DFT results

| compound | space group | system | method | remark | result | experimental value |
|---|---|---|---|---|---|---|
| rhombohedral ordered Ga0.8In0.2N | R-3m, no. 166 | +0.5% biaxial strain in the (0001) plane | HSEsol | - | calculated smallest direct gap 2.081 eV | Ga0.8In0.2N (alloy, P63mc): band gap = 2.4 eV (film, 298 K, n-type, corrected for Fermi energy using interpolated electron mass, resonant Raman scattering) |
| rhombohedral InGaSe2Te | R3m, no. 160 | - | PET-MAD-S 1.6 (machine-learned potential) | doubtful: it includes the strain energy of another functional's geometry | formation energy -0.46 eV/atom | - |
| orthorhombic Li2MnFeF7 | Imm2, no. 44 | - | PBE+U | - | largest spin moment on one atom 4.640 μB | - |
| Au3La | Fm-3m | on the lattice of Mg3La | WC | doubtful | density of states within about 0.2 eV of the Fermi level 0.333 states/eV per atom | - |
| tetragonal TeMoO6 | P4/mmm, no. 123 | - | PBE | - | formation energy -1.28 eV/atom | - |
| orthorhombic MgSiN2 | Pna21, no. 33 | -1% biaxial strain in the (010) plane | PBE+D3 | - | calculated smallest direct gap 4.744 eV | MgSiN2 (Pna21): smallest direct gap = 6.35 eV (film, optical transmittance) |
| BiRuO3 | R3c | +3% biaxial strain in the (0001) plane | MACE-MPA-0 (machine-learned potential) | - | volume 13.0 Å³/atom | - |
| CuZr | Pm-3m | +3% biaxial strain in the (111) plane, other dimensions held | LDA (VWN) | - | density of states within about 0.2 eV of the Fermi level 1.480 states/eV per atom; mean Fermi velocity 2.737 10⁵ m/s; largest spin moment on one atom 0.000 μB | - |
| rhombohedral ordered Sn0.25Ge0.75 | R3m, no. 160 | -1% uniaxial strain along [11-20] | LDA | - | density of states within about 0.2 eV of the Fermi level 0.040 states/eV per atom; energy relative to the unstrained cell 0.810 meV/atom; uniaxial stress, positive in tension -1.046 GPa | - |
| alpha-Sn | Fd-3m, no. 227 | - | PBE | - | volume 36.6 Å³/atom | volume = 34.19 Å³/atom (diffraction) |
| MoSiC2 | P3m1 | - | MACE-MPA-0 (machine-learned potential) | without LO-TO splitting | highest zone-center phonon frequency 726 cm-1 | - |
| tetragonal AuI | P42/ncm, no. 138 | +1.5% biaxial strain in the (001) plane | PET-OMat-S+D3(BJ) (machine-learned potential) | - | volume 31.8 Å³/atom | unstrained AuI (P42/ncm): volume = 32.48 Å³/atom (diffraction) |